DFT results

GFN1-xTB (tight binding) gives CdPb₃SeTe₃ (Cm, monoclinic) (+2% (001) biaxial strain) an energy relative to the unstrained cell of 7.048 meV/atom and a mean in-plane stress, positive in tension of 1.943 GPa.
r²SCAN gives Ba2MnTaO6 (Fm-3m) (on the lattice of Ba2YbTaO6) a magnetic moment of 0.40 μB/atom.
LC-ωPBE predicts that Sc₂O₃ (scandium oxide) (P6₃/mmc, hexagonal) has a calculated smallest direct gap of 10.43 eV, a shear modulus (Hill average) of 76.81 GPa, a Young's modulus (Hill average) of 202.1 GPa, an elastic constant C11 of 303.7 GPa, an elastic constant C12 of 186.2 GPa and an elastic constant C13 of 105.5 GPa. In the lab, Sc2O3 (Ia-3) shows a shear modulus of 90.52 GPa (sonic resonance) and a Young's modulus of 225 GPa (ceramic). In the lab, Sc2O3 (bixbyite, Ia-3) shows a band gap of 6.3 eV.
BLYP gives PtHfSi (P-62m, hexagonal) a volume of 17.2 Å³/atom. As measured, PtHfSi (Pnma) has a volume of 15.91 Å³/atom (diffraction).
LAK gives Tl₃AsS₃ (R3m, rhombohedral) (-1.6% (0001) biaxial strain) an energy relative to the unstrained cell of 1.288 meV/atom and a mean in-plane stress, positive in tension of -0.380 GPa.
EAM (force field) gives Fe₇PdPt₄ (P-1, triclinic) a lowest optical phonon at the zone centre (negative if imaginary) of 68.13 cm⁻¹.
GFN1-xTB (tight binding) predicts that Nb6Cr (C2/m) has a volume of 17.5 Å³/atom.
HSE12 predicts that PdNaCsSi₂ (P-6m2, hexagonal) has a calculated smallest direct gap of 1.251 eV and a hole mass (harmonic mean over directions) of 0.461 m_e.
r²SCAN gives CrNb₄TaC₃ (Cm, monoclinic) a calculated band gap of 0.00 eV.
r²SCAN gives Hf3PbO (Cmcm) (-3% biaxial strain in the (010) plane) (remark: doubtful) an energy relative to the unstrained cell of 19.03 meV/atom.
PBEsol gives PbRbGeO₃F (P-6m2, hexagonal) a formation energy of -1.54 eV/atom.
HSE06 gives Ge₂PbCl₇F (Cm, monoclinic) an electron effective mass of 1.05 m_e.
rev-vdW-DF2 gives SnMnS₃ (P2₁/m, monoclinic) (ferromagnetic (010) planes stacked antiferromagnetically) a volume of 23.0 Å³/atom.
PBEsol predicts that AlNaTe₂ (P-3m1, trigonal) has an electron effective mass of 0.31 m_e.
HSE06 predicts that Li3LaSb2 (P-3m1) has a calculated smallest direct gap of 1.073 eV.
PBEsol predicts that ZnSiO3 (R32) (-1% biaxial strain in the (0001) plane) has a calculated smallest direct gap of 3.670 eV.